compound	space group	case	theory	remark	result	measured
Al1 H4 Li1	P$\bar{4}$3m, cubic	biaxial ε$_∥$ = +1.5%, (110) plane	MACE-MPA-0 (machine-learned potential)	-	volume per atom 11.7 Å³ per atom	unstrained Al1 H4 Li1 (P21/c): volume 11.47 Å³/atom (diffraction)
orthorhombic SrNi$_2$P$_2$	-	-	DFT-PBE	-	E$_{form}$ -0.80 eV per atom	-
Ge1 Pd3 Pt3 Si2	P$\bar{6}$2m, hexagonal	+3.6% biaxial strain in (0001), no Poisson relaxation	DFT-PBEsol	-	near-Fermi-level density of states (DOS, window half-width ≈ 0.2 eV) 0.199 states/eV per atom	-
WTiO4	Cmmm	-	PET-OMat-S (machine-learned potential)	doubtful: it relaxed to a cell whose proportions differ from the given one's by over 8%; without LO-TO splitting	highest optical phonon frequency at Γ 739 cm^-1	-
O6 Pb2 Sb1 Ta1	Amm2, orthorhombic	-	DFT-PBEsol	-	CBM effective mass 0.60 mₑ	-
B1 Ga1 N1 Sb1	P3m1, trigonal	-	LAK	-	near-Fermi-level density of states (DOS, window half-width ≈ 0.2 eV) 0.094 states/eV per atom	-
Mo1 Se4 Ti1	P$\bar{6}$m2, hexagonal	-	PBE+D3(BJ)	-	volume per atom 20.3 Å³ per atom	-
S10 Ta3 V1	Amm2, orthorhombic	-	PET-OMAD-S (machine-learned potential)	without LO-TO splitting	highest optical phonon frequency at Γ 500 cm^-1	-
Na3BrI2	P4/mmm	-	DFT (LDA)	-	CBM effective mass 0.25 mₑ	-
ordered WReS$_2$Te$_{0.5}$Se$_{1.5}$	Pm, monoclinic	-	r2SCAN+rVV10	-	near-Fermi-level density of states (DOS, window half-width ≈ 0.4 eV) 0.372 states/eV per atom	-
ScAgGe	P-62m	-	DFT-PBEsol	-	E$_{form}$ -0.64 eV per atom	-
rhombohedral GeSe	R3m	-	MACE-MPA-0 (machine-learned potential)	-	stiffness matrix element C44 16.32 GPa; isotropic Poisson ratio (VRH) 0.287; polycrystalline longitudinal sound velocity 3.057 km s⁻¹; speed of sound (shear waves, polycrystal) 1.672 km s⁻¹; elastic-constant Debye temperature T$_D$ 193.8 K	-
Co1 Ir3 Ni2 Si3	P3m1, trigonal	-	DFT-PBE	doubtful	near-Fermi-level density of states (DOS, window half-width ≈ 0.2 eV) 0.880 states/eV per atom	-
CaFe2PAs	P3m1	at 4 GPa	DFT (LDA)	-	calculated energy gap 0.00 eV	-
Mo7 N8 Ru1	P$\bar{3}$m1, trigonal	biaxial ε$_∥$ = -1.5%, (0001) plane	PET-OMAD-S (machine-learned potential)	-	energy difference ΔE with respect to the unstrained lattice 8.165 meV/atom; average of the two in-plane principal stresses (tension taken as positive) -9.146 GPa	-
Al1 Co1 Mo2	F$\bar{4}$3m, cubic	-	DFT-PBEsol	-	average v$_F$ 2.085 10⁵ m/s	-
Na1 O1 Tl1	P4/nmm, tetragonal	-	DFT (LDA)	-	E$_{form}$ -0.80 eV per atom	-
ordered Hf$_{0.25}$Zr$_{0.25}$Ti$_{0.5}$O$_2$	Cm, monoclinic	shear strain of +3.38% between the [010] and [100] directions	PBE0	-	calculated energy gap 5.21 eV	-
Cu1 Mg3 O4	Pm$\bar{3}$m, cubic	-	DFT (LDA)	-	near-Fermi-level density of states (DOS, window half-width ≈ 0.2 eV) 0.170 states/eV per atom	-
Ca2 Sb1	I4/mmm, tetragonal	-	DFT (r2SCAN)	doubtful: it includes the strain energy of another functional's geometry	E$_{form}$ -1.04 eV per atom	-
Cs1 Cu1 N2 Zr1	P$\bar{4}$m2, tetragonal	-	PET-MAD-S 1.6 (machine-learned potential)	-	bulk modulus B 75 GPa	-
Ba2 Ca1 Cd1 Cr10	Immm, orthorhombic	-	DFT-PBE	-	a 4.005 angstrom; unit cell dimension b 11.19 angstrom; lattice constant c 13.35 angstrom	-
Ge1 Hf1 Ni1	F$\bar{4}$3m, cubic	-	DFT-PBEsol	-	hole effective mass (harmonic mean over directions) 0.531 mₑ; VRH shear modulus G 91.00 GPa; VRH Young's modulus 229.3 GPa; stiffness matrix element C11 275.2 GPa; stiffness matrix element C12 101.6 GPa	-
Cd1 Eu3 Nb2 O9	P$\bar{3}$m1, trigonal	-	PBE+U	-	largest local spin magnetic moment μ$_{spin}$ 6.740 μB	-
Ba2 Ga1 O6 Ta1	P4/mmm, tetragonal	-	DFT-PBEsol	-	frequency of the lowest Γ-point optical mode (negative values denote imaginary frequencies) 90.11 cm^-1; average high-frequency dielectric constant 5.190	-
Li1 Pt2 Sn1	P6$_3$/mmc, hexagonal	biaxial ε$_∥$ = +0.75%, (0001) plane	SCAN	doubtful	near-Fermi-level density of states (DOS, window half-width ≈ 0.2 eV) 0.383 states/eV per atom	-
ordered Sc$_{0.75}$In$_{0.25}$N	Pmmm, orthorhombic	-	DFT-PBEsol	-	a 3.200 angstrom; unit cell dimension b 4.522 angstrom; lattice constant c 6.364 angstrom; volumetric mass density 5.513 g cm⁻³; mean NN distance 2.235 angstrom	-
CaMnF4	I4/mcm	-1.2% biaxial strain in the (001) plane	DFT (r2SCAN)	-	magnetization M 0.83 μB/atom	-
NbReMo2S8	P-6m2	-	TPSS	-	near-Fermi-level density of states (DOS, window half-width ≈ 0.4 eV) 0.402 states/eV per atom	-
alpha-Ca	-	[001] axis strained uniaxially by -1%	DFT-PBE	-	calculated energy gap 0.00 eV	unstrained Ca (Fm-3m): band gap 0 eV (a metal, no gap)
CoAgCu2Al6	P3m1	-1.6% uniaxial strain along [0001]	DFT-PBEsol	-	volume per atom 14.7 Å³ per atom	-
ordered In$_{0.5}$Ga$_{0.5}$N	R3m, rhombohedral	-	HSE06@PBE	-	calculated energy gap 1.18 eV	In0.5Ga0.5N (alloy, wurtzite, P63mc): band gap 1.75 eV (film, 295 K, optical absorption)